GdFeO3-type YTiO3: calculated and measured properties

Curie temperature
- calculated, r2SCAN fit to orders, Monte Carlo: 133 K
- calculated, r2SCAN+U: 55 K
- measured: 30 K (perovskite)
- measured: 29 K (perovskite)

Electronic dielectric constant
- calculated, HSE06: 4.81
- calculated, PBEsol+U: 5.11
- calculated, r2SCAN+U shifted to the HSE06 gap: 4.89
- measured: 3.8 (along b, 25 K, far-infrared ellipsometry)

Band gap
- calculated, PBE: 0.00 eV
- calculated, HSE06: 2.13 eV
- calculated, LDA: 0.00 eV
- calculated, r2SCAN+D3: 0.11 eV
- calculated, PBEsol: 0.00 eV
- calculated, r2SCANh: 1.40 eV
- calculated, revTPSS: 0.00 eV
- calculated, RPBE: 0.00 eV
- calculated, BLYP: 0.00 eV
- calculated, vdW-DF-cx: 0.00 eV
- calculated, PBE0: 2.92 eV
- calculated, GW (G₀W₀@HSE06): 2.58 eV
- calculated, r2SCAN: 0.13 eV
- calculated, r2SCAN+rVV10: 0.11 eV
- measured: 0.6 eV (single crystal, 4 K, absorption onset)
- measured: 1.0 eV (perovskite, Mott insulator)